Calculated properties

NaHf2N3 (P-3m1) | HSE06 hybrid DFT (remark: without LO-TO splitting) | maximum zone-center phonon frequency (no LO-TO splitting): 658 cm⁻¹
ordered BaGa₀.₅Al₀.₅ (#160) | DFT-LDA | formation energy per atom: -0.30 eV/atom
AlRu₃Ti₂ (#123), +3.6% equibiaxial strain in (001) | r2SCAN meta-GGA | calculated energy band gap: 0.00 eV
Zn₄Mg₂S₅Te (#143) | r2SCAN meta-GGA | average electron effective mass: 0.20 m_0
Ga₂Li₂ScCa (#164), +4.5% biaxial strain in (0001), no Poisson relaxation | HSE06 hybrid DFT | DOS within ~0.2 eV of E_F: 0.490 states/eV per atom | strain energy: 30.43 meV atom⁻¹ | ⟨σ_∥⟩ (tension positive): 4.643 GPa
Rb2Mg2PAs (P4mm) | HSE06 hybrid DFT | calculated minimum direct band gap: 2.093 eV
Rh₅W₃ (#38), at 3 gigapascals | GGA-PBEsol | DOS within ~0.2 eV of E_F: 0.779 states/eV per atom
AlCu₃ (#139) | r2SCAN meta-GGA | phonon-limited in-plane resistivity ρ_ab at 300 K: 4.298 μΩ cm | phonon-induced electrical resistivity in the c direction at 300 K: 4.796 μΩ cm | electron-phonon coupling constant λ: 0.297 | electron mean free path at 300 K: 17.46 nm
ordered Sb₂STe₁.₅Se₀.₅ (#6) | PET-MAD-S 1.6+D3(BJ) (machine-learned potential) | bulk modulus: 26 GPa
AuNi₂Y₃ (#123) | PET-OMat-S (machine-learned potential) | wavenumber of the lowest-lying optical phonon at the Brillouin zone centre (negative if imaginary): 50.22 cm⁻¹
PbCdGeO₄ (#26), -0.8% equibiaxial strain in (100) | r2SCAN meta-GGA | wavenumber of the lowest-lying optical phonon at the Brillouin zone centre (negative if imaginary): 63.23 cm⁻¹
HfSeTe (P3m1), at 1.5 GPa | r2SCAN+D3(BJ) (remark: without LO-TO splitting) | maximum zone-center phonon frequency (no LO-TO splitting): 220 cm⁻¹
InGaN2 (P-4m2), +2% biaxial strain in the (100) plane | SCAN0 | calculated minimum direct band gap: 1.952 eV [measured: In0.5Ga0.5N (alloy, wurtzite, P63mc): band gap 1.75 eV (film, 295 K, optical absorption)]
ordered HfS₀.₅SeTe₀.₅ (#156), uniaxial strain ∥ [112̄0]: -0.75% | rVV10 | wavenumber of the lowest-lying optical phonon at the Brillouin zone centre (negative if imaginary): 20.72 cm⁻¹
PbCaF₆ (#148) | r2SCAN meta-GGA (remark: doubtful: two programs disagree under PBEsol) | mean atomic volume: 16.9 A^3/atom
CrNi2Ag (P4/mmm) | HSE06 hybrid DFT | formation energy per atom: 0.62 eV/atom
ZnPd₆Ta (#123) | r2SCAN meta-GGA | electron-phonon resistivity at 300 K: 15.7 μΩ cm
GaV₃C₂ (#194) | GGA-PBEsol | bulk modulus: 219 GPa
ordered Zr₀.₅Ti₀.₅SiO₄ (#21) | HSE06+BSE | binding energy E_bind of the lowest momentum-direct exciton: 0.725 eV | n(589 nm) with excitonic effects: 2.089
NbLiO₃ (#99) | sX-LDA | calculated energy band gap: 3.30 eV [measured: NbLiO3 (R3c): band gap 4.09 eV (UV absorption edge)]
Ga₂AgLiTe₄ (#82), uniaxial strain ∥ [110]: +2.4% | DFT-LDA | calculated minimum direct band gap: 0.853 eV
AlNaCs₂F₆ (#225) | r2SCAN meta-GGA | mean atomic volume: 15.9 A^3/atom [measured: AlNaCs2F6 (R-3m): volume 16.46 Å³/atom (diffraction)]
defect chalcopyrite In₂CdTe₄ (#82), at 2 gigapascals | DD-r2SCANH | calculated minimum direct band gap: 1.895 eV [measured: In2CdTe4 (I-4) at ambient pressure: smallest direct gap 1.25 eV (293 K, unpolarized, optical absorption)]
NbRuPdCu (Pmmm), on the lattice of NbRuNiCu | AM05 | calculated energy band gap: 0.00 eV
HfSnO₃ (#160) | PET-OMAD-S+D3(BJ) (machine-learned potential) | orientation-averaged phonon thermal conductivity at 300 K: 4.523 W/mK | in-plane (⊥ c) lattice thermal conductivity at 300 K: 5.016 W/mK | lattice thermal conductivity κ_L along c at 300 K: 3.536 W/mK | isotropic average of the lattice thermal conductivity tensor at 300 K in the absence of isotopic disorder: 4.547 W/mK
fergusonite TaLuO₄ (#15) | r2SCAN+rVV10 | mean atomic volume: 11.7 A^3/atom [measured: TaLuO4 (P2/c): volume 11.92 Å³/atom (diffraction)]
NbWHfC3 (P3m1) | WC | DOS within ~0.2 eV of E_F: 0.468 states/eV per atom
Ta2CrIr (P4/mmm), -3.6% biaxial strain in the (001) plane | HSE06 hybrid DFT | mean atomic volume: 14.7 A^3/atom
tetrataenite (FeNi), +0.5% equibiaxial strain in (110) | SevenNet-l3i5 (machine-learned potential) (remark: without LO-TO splitting) | maximum zone-center phonon frequency (no LO-TO splitting): 232 cm⁻¹
Ga2Sb (P63/mmc) | HSE06 hybrid DFT | mean atomic volume: 21.8 A^3/atom
CdZn4SeTe4 (R3m), +1.2% biaxial strain in the (10-10) plane | HSE06 hybrid DFT | mean atomic volume: 29.4 A^3/atom
HgBaNaSb (#216), keeping the NaCaHgSb lattice | HSEsol | calculated energy band gap: 0.92 eV